{"compound": "Mo", "space_group": "Im-3m", "system": "(110) surface, 6.7 Å film", "method": "r2SCAN+D3(BJ)-ATM+SOC", "surface energy [J/m2]": 3.43, "experiment": "Mo (bcc, Im-3m): mean surface energy = 2.2 J/m²"}
{"compound": "BiSbTe3", "space_group": "R-3m, rhombohedral", "system": "freestanding sheet, 1 layer", "method": "PBE+D3(BJ)", "ionization potential [eV]": 5.05}
{"compound": "PbSb2O6-type SrSb2O6", "method": "GGA-PBEsol", "static dielectric constant": 9.2}
{"compound": "Ca3AgAu2PSb2", "space_group": "Pm", "method": "WC", "remark": "doubtful: it includes the strain energy of another functional's geometry", "formation energy [eV/atom]": -0.79}
{"compound": "ordered W0.5Mo0.5", "space_group": "Cmmm, orthorhombic", "system": "(100) surface plane, 11.0 Å film", "method": "GGA-PBEsol", "mean distance to the nearest neighbour [Å]": 2.657, "distance between the film's outermost nuclei [Å]": 9.137, "shortest distance between two atoms [Å]": 2.609}
{"compound": "C", "system": "B substitutional in a sheet, 1 in 54", "method": "GGA-PBE", "remark": "doubtful", "work function [eV]": 4.70}
{"compound": "Zr3Ga2", "space_group": "P4/mbm, tetragonal", "system": "(100) surface plane, 3.6 Å film", "method": "GGA-PBEsol", "surface energy [J/m2]": 2.21}
{"compound": "BCT-ZnO", "method": "r²SCAN", "volume [Å³/atom]": 12.3, "experiment": "ZnO (P63mc): volume = 11.90 Å³/atom (298 K, diffraction)"}
{"compound": "spinel Lu2CdS4", "system": "neutral vacancy on the Lu sublattice, 28-atom cell", "method": "r²SCAN", "computed widest gap near the Fermi level [eV]": 1.622, "computed gap between filled and empty levels [eV]": 0.000, "experiment": "undoped Lu2CdS4 (Fd-3m): band gap = 2.5 eV (powder, 300 K, optical)"}
{"compound": "1T-TaSe2", "system": "freestanding sheet, 2 layers", "method": "PBE+D3(BJ)", "mean distance to the nearest neighbour [Å]": 2.595, "height between the outermost atoms [Å]": 9.527, "mean spacing of the layers [Å]": 6.172}
{"compound": "theta-Al2Cu", "system": "neutral vacancy on the Al sublattice, 24-atom cell, Al-rich", "method": "rSCAN", "remark": "doubtful: it includes the strain energy of another functional's geometry", "formation energy [eV]": 1.35}
{"compound": "CdCl2", "space_group": "R-3m, rhombohedral", "system": "freestanding sheet, 5 layers", "method": "PBE+D3", "ionization potential [eV]": 7.89}
{"compound": "ordered Ga0.5Al0.5N", "space_group": "P3m1, trigonal", "system": "(11-20) surface plane, 4.7 Å film", "method": "PBE+D3(BJ)", "remark": "doubtful: it includes the strain energy of another functional's geometry", "surface energy [J/m2]": 2.44}
{"compound": "Mo3S4SeTe", "space_group": "Cm, monoclinic", "system": "freestanding sheet, 1 layer", "method": "r2SCAN+D3(BJ)", "remark": "doubtful", "hole mass (harmonic mean over directions) [m_e]": 0.618}
{"compound": "ordered In1.5Ga0.5S3", "space_group": "R3, rhombohedral", "system": "Ge replacing In (site 3 of 3), 1 in 9", "method": "MACE-MPA-0 (machine-learned potential)", "substitution energy [eV]": 1.06}
{"compound": "ordered CrP0.5As0.5", "space_group": "Pmn21, orthorhombic", "system": "(100) surface plane, 9.3 Å film", "method": "GGA-PBEsol", "remark": "doubtful", "surface energy [J/m2]": 2.12}